Calculated properties

We ran PBE0@PBE on InGa4AlN6 (space group P3m1) (-3% uniaxial strain along [0001]) and found that its computed band gap is 3.13 eV.
We ran PBEsol on Sn₂GeSi (space group #21) and found that its density of states within about 0.2 eV of the Fermi level is 0.419 states/eV per atom and its mean Fermi velocity is 11.02 10⁵ m/s.
In the lab, unstrained TiO2 (I41/amd) shows a volume of 12.01 Å³/atom (diffraction). We ran SCAN on anatase TiO2 (space group I41/amd) (-1% uniaxial strain along [110]) and found that its volume is 11.4 Å³ per atom.
We ran PBE on TiTaAl2 (space group P4/mmm) and found that its energy of formation is -0.32 eV per atom.